Calculated properties

1. ordered In₀.₂Ga₀.₈N (space group C2/m): DFT (PBEsol) volume 10 Å³/atom
2. NbVO₄ (space group Imm2), (100) face, 5.9 Å slab: DFT (PBEsol) net moment 0.3 μB/atom
3. Sn₂TiS₆ (space group C2/m): PBE+D3(BJ) lattice constant a 13.14 Å, lattice constant b 3.572 Å, lattice constant c 8.374 Å, density 4.145 g/cm³, mean distance to the nearest neighbour 2.500 Å, β of the conventional cell 103.1 °
4. GaAl2N3 (space group P-3m1), (11-20) surface, 8.7 Å film: r2SCAN meta-GGA ionization energy 4.8 eV
5. CSi7 (space group P1), neutral Si-on-C antisite, under -0.75% of biaxial strain in the (001) plane (on the ordered crystal's own axes), 32-atom cell: r2SCAN meta-GGA density of states within about 0.4 eV of the Fermi level 0.041 states/eV per atom
6. B₄Sb₃P (space group P4̄3m): DFT-LDA theoretical band gap 0.8 eV
7. zinc-blende boron nitride, (110) face, 5.1 Å slab: PBE0@PBE theoretical smallest direct gap 5.600 eV; vs expt.: BN (hexagonal (layered), P63/mmc): smallest direct gap 6.42 eV (film, 300 K, photocurrent excitation spectroscopy)
8. epsilon-FeSi (space group P213), Co substituting for Fe, 25% Co: r2SCAN meta-GGA lattice constant a 4.421 Å, mean distance from the doped site to its 13 nearest neighbours 2.527 Å, change in volume per atom 1.102 %
9. Ge3Si2C (space group P3m1), Al substituting for Ge (site 2 of 3), 16.7% Al: DFT-LDA density of states within about 0.4 eV of the Fermi level 0.162 states/eV per atom
10. ordered Hf₀.₅Ti₀.₅Si₂ (space group Amm2), (010) face, 5.4 Å slab: vdW-DF-C09 (remark: doubtful: it includes the strain energy of another functional's geometry) surface energy 2.5 J/m2
11. AlRu₂Nb (space group Fm3̄m): SCAN density of states within about 0.4 eV of the Fermi level 0.058 states/eV per atom
12. ordered CdS₀.₅Se₀.₅ (space group P3m1), neutral sulfur vacancy (site 3 of 3), pure-element reservoirs, 36-atom supercell: r2SCAN meta-GGA defect formation energy 3.1 eV
13. C11b Ni₂Ta, (001) face, 11.7 Å slab: PET-OMat-S (machine-learned potential) surface energy 2.4 J/m2
14. Al₂VMn₃B₄ (space group Cm): MACE-MPA-0 (machine-learned potential) volume 9 Å³/atom
15. MgZnO2 (space group R-3m), (10-10) surface, 3.5 Å film: DFT (PBE) (remark: doubtful: it includes the strain energy of another functional's geometry) surface energy 1.4 J/m2
16. L10 iron platinum (space group P4/mmm), (110) face, 7.6 Å slab: DFT (PBE) net moment 1.7 μB/atom
17. CSi₃ (space group R3m), phosphorus at the silicon position (next to 3 C), sublattice concentration 1/21: PBE+D3 (remark: doubtful) density of states within about 0.4 eV of the Fermi level 0.155 states/eV per atom
18. cubic Laves phase Pt₂Ca, scandium at the calcium position, sublattice concentration 1/8: PET-MAD-S 1.6 (machine-learned potential) substitution energy 0.0 eV
19. Zn₃Hg₂CdSe₃Te₃ (space group P31m): revPBE volume 31 Å³/atom
20. InGa2Se2S (space group Cm): DFT-LDA (remark: doubtful: it includes the strain energy of another functional's geometry) energy of formation -0.6 eV/atom
21. Hf3TaC4 (space group P-43m): DFT (PBEsol) energy of formation -0.3 eV/atom
22. SnZnPAs (space group R3m), (112̄0) face, 4.1 Å slab: DFT (PBE) ionization energy 5.3 eV
23. ordered Hf₀.₅Zr₀.₅O₂ (space group I4₁/a), copper at the hafnium position, sublattice concentration 1/4: DFT (PBEsol) net spin moment of the cell 1 μB, largest spin moment on one atom 0.325 μB
24. FeB (space group Pnma), (001) surface, 4.0 Å film: revPBE work function 4.5 eV; vs expt.: FeB (Pnma): work function 3.6 eV